Q: What does PET-OMAD-S (machine-learned potential) give for NaTlSb2Te4 [C2/m]?
A: The cell volume per atom is 31.7 Å³ per atom.

Q: What does r²SCAN give for tetragonal RbCuAlN<sub>2</sub> [P-4m2] (+1% (001) biaxial strain)?
A: The magnetization M is 0.19 Bohr magnetons per atom.

Q: What does WC give for trigonal HfZrCN [P3m1]?
A: The calculated energy band gap is 0.00 eV.

Q: What does PBEsol give for hexagonal TaNbN<sub>2</sub> [P-6] (-2.4% (0001) biaxial strain)?
A: The ε<sub>⊥</sub> (normal to the (0001) plane) is 1.398 %.

Q: What does PBE+D3(BJ) give for orthorhombic TaMo<sub>3</sub>S<sub>6</sub>Se<sub>2</sub> [Imm2] (uniaxially strained by +2% along [100])?
A: The cell volume per atom is 18.4 Å³ per atom.

Task: estimate the PBE result for hexagonal MgCd<sub>2</sub>S<sub>3</sub> [P6<sub>3</sub>mc] (+1% (10-10) biaxial strain).
Answer: conduction-band effective mass 0.17 m_e

Task: estimate the PBE+D3(BJ) result for triclinic Zr<sub>2</sub>Br<sub>5</sub>Cl<sub>3</sub> [P1] (-2.4% (010) biaxial strain).
Answer: strain energy per atom 4.405 meV per atom and mean in-plane normal stress in the tension-positive convention -0.921 GPa

Task: estimate the PBE result for NaNbO2 [P63/mmc].
Answer: K<sub>0</sub> 148 GPa

Task: estimate the PET-OMat-S (machine-learned potential) result for monoclinic CdHgZn<sub>3</sub>Te<sub>5</sub> [Cm].
Answer: E<sub>form</sub> -0.40 eV atom⁻¹

Task: estimate the PBE result for Cu2CdSn [P-6m2] (+2.4% biaxial strain in the (11-20) plane, other dimensions held) (remark: doubtful).
Answer: strain energy per atom 9.398 meV per atom

Task: estimate the HSE06@PBE result for trigonal SnBi<sub>2</sub>Sb<sub>2</sub>Te<sub>7</sub> [P-3m1] (pressure: 0.5 GPa) (remark: doubtful: the step to a band edge, which was taken from another method's bands, may not hold here).
Answer: calculated energy band gap 0.26 eV

Q: What does PET-OMat-S+D3(BJ) (machine-learned potential) give for Na5SrCaP3 [I-4m2]?
A: The E<sub>form</sub> is -0.58 eV atom⁻¹.

Q: What does r2SCAN+rVV10 give for HfZrO4 [P21] (-3.6% biaxial strain in the (001) plane)?
A: The calculated energy band gap is 4.47 eV.

Q: What does PBE+D3(BJ) give for a sheet of Ga2SeS?
A: The calculated lowest direct bandgap is 2.416 eV.

Q: What does LDA give for tungsten (W)?
A: The cell volume per atom is 15.4 Å³ per atom.
In the lab, it shows a volume of 15.85 Å³/atom (298 K, diffraction).

Task: estimate the rev-vdW-DF2 result for 2H-tungsten telluride (+1.5% (0001) biaxial strain).
Answer: ε<sub>⊥</sub> (normal to the (0001) plane) -0.753 %